Calculated properties

CrMoO6 (space group P4mm); DFT-PBE; mean atomic volume 15.1 Å3/atom
rhombohedral ordered GeTe0.25Se0.75 (space group #160); DFT-PBE; mean atomic volume 25.1 Å3/atom
B2 ZrRu (space group Pm-3m), at 4 GPa; PET-OMat-S (machine-learned potential); mean atomic volume 17.1 Å3/atom; vs experiment: ZrRu (Pm-3m) at ambient pressure: volume 17.16 Å³/atom (diffraction)
CsCl-type ZrCu, (111) biaxial strain, ε = -1%; PET-MAD-S 1.6 (machine-learned potential); mean atomic volume 17.1 Å3/atom
orthorhombic Sr2Li2PAs (space group #25); DFT-PBE; mean atomic volume 23.5 Å3/atom
K (space group Im-3m); PET-OMAD-S (machine-learned potential); mean atomic volume 70.5 Å3/atom; vs experiment: volume 71.77 Å³/atom (66 K, diffraction)
tetragonal ordered Sn0.25Ge0.75 (space group #115), ordered variant in P-4m2; DFT-PBE; mean atomic volume 26.9 Å3/atom
tetragonal YMgKN2 (space group #115), P = 4 GPa; MACE-MPA-0 (machine-learned potential); mean atomic volume 19.6 Å3/atom